C17H15NO4 (P1): calculated and measured properties

Volume: calculated: r2SCAN+D3(BJ)-ATM 9.359 Å³/atom; rVV10 9.241 Å³/atom; r2SCAN+D4 9.35 Å³/atom; r2SCAN+D3(BJ) 9.254 Å³/atom; r2SCAN+rVV10 9.15 Å³/atom; HSE06+D3 9.495 Å³/atom; PET-OMat-S+D3(BJ) (machine-learned potential) 9.179 Å³/atom | experiment: 10.02 Å³/atom (293 K, diffraction)